Computed values

Formula, Symmetry, System, Functional, Remark, Result, experiment
L10 iron platinum, "P4/mmm, no. 123", -, MACE-MPA-0 (machine-learned potential), -, bulk modulus 208 GPa, "FePt (L1_0 tetragonal, P4/mmm): bulk modulus = 231 GPa (300 K, high-pressure synchrotron powder XRD)"
CuPt-ordered GaAlAs2, "R3m, no. 160", +1.5% axial strain in the [0001] direction, PBEsol, without LO-TO splitting, highest zone-center phonon frequency 352 cm-1, -
CsCl-type cesium auride, "Pm-3m, no. 221", -, B3LYP, -, calculated band gap 1.8 eV, "optical gap = 2.6 eV (CsCl type, 298 K)"
rhombohedral Au2AsCl, "R3m, no. 160", -, PBEsol, -, density of states within about 0.2 eV of the Fermi level 0.312 states/eV per atom; mean Fermi velocity 5.257 10⁵ m/s, -
Ga2CS, R3m, +2% uniaxial strain along [0001], PBEsol, -, lowest optical phonon at the zone centre (negative if imaginary) 99.26 cm⁻¹, -
rhombohedral HgZnTe2, "R3m, no. 160", -1.2% (0001) biaxial strain, PBE, -, volume 33 Å³/atom, -
V3ReS4Se4, P-6m2, -, PBE, doubtful: it includes the strain energy of another functional's geometry, formation energy -0.7 eV/atom, -
vacancy-ordered double perovskite Cs2SnCl6, Fm-3m, "-3% biaxial strain in the (110) plane, other dimensions held", PET-OMAD-S (machine-learned potential), without LO-TO splitting, highest zone-center phonon frequency 300 cm-1, "unstrained Cs2SnCl6 (vacancy-ordered double perovskite, Fm-3m): highest zone-centre phonon = 308 cm⁻¹ (powder, Raman spectroscopy)"
hexagonal NaLiTe2, "P63/mmc, no. 194", +0.75% (0001) biaxial strain, PBEsol, -, strain normal to the (0001) plane -0.188 %, -
VReS4, -, "2D sheet, strained -1% along both in-plane axes", BLYP, -, electron affinity 4.1 eV, -
alpha-gallium oxide, -, -, PBEsol, -, energy relative to the C2/m structure 6.84 meV/atom, -
InAs (indium arsenide), -, +0.75% axial strain in the [111] direction, PET-OMat-S (machine-learned potential), -, "energy relative to the unstrained cell 0.411 meV/atom; uniaxial stress, positive in tension 0.613 GPa", -
monoclinic WMo7, "P2/m, no. 10", +0.8% (100) biaxial strain, PBE, -, "density of states within about 0.2 eV of the Fermi level 0.639 states/eV per atom; energy relative to the unstrained cell 2.328 meV/atom; mean in-plane stress, positive in tension 3.296 GPa", -
rhombohedral NiZn, "R-3m, no. 166", initial structure: C2/m, MACE-MPA-0 (machine-learned potential), -, formation energy -0.1 eV/atom, -
CdTe (cadmium telluride), -, -0.5% axial strain in the [001] direction, r2SCAN, -, "energy relative to the unstrained cell 0.106 meV/atom; uniaxial stress, positive in tension -0.115 GPa", -
hexagonal Mg5Ni9P7, "P-6, no. 174", -, PBE, -, net magnetic moment 0.0 μB/atom, -
hexagonal AlN (aluminum nitride), "P-6m2, no. 187", -, PBE, -, volume 9 Å³/atom, AlN (P63mc): volume = 10.43 Å³/atom (diffraction)
orthorhombic PbSnSSe, "Pmm2, no. 25", -2.25% (001) biaxial strain, LDA, -, lowest optical phonon at the zone centre (negative if imaginary) 46.30 cm⁻¹, -
trigonal Cu2InGaO4, "P-3m1, no. 164", +2% (10-10) biaxial strain, HSE06, -, calculated smallest direct gap 2.574 eV, -
tetragonal AgTiCo6C2, "P4/mmm, no. 123", -, MACE-MPA-0 (machine-learned potential), -, lowest optical phonon at the zone centre (negative if imaginary) 82.70 cm⁻¹, -
monoclinic SiSn, "Cm, no. 8", "+3% biaxial strain parallel to (001), zero out-of-plane strain", PBEsol, -, "mean in-plane stress, positive in tension 3.783 GPa", -
PtSe, -, "2D sheet, in the unit cell of PtTe", rev-vdW-DF2, without LO-TO splitting, highest zone-center phonon frequency 190 cm-1, -
monoclinic Co3Pt2Ni3, "Pm, no. 6", "ε = +4.5% along [010], all other strain components zero", revPBE, -, density of states within about 0.2 eV of the Fermi level 1.232 states/eV per atom; spin polarisation near the Fermi level -72.35 %; largest spin moment on one atom 1.869 μB, -
orthorhombic Mn3AuZn4, "Cmmm, no. 65", -, SevenNet-l3i5 (machine-learned potential), -, bulk modulus 92 GPa, -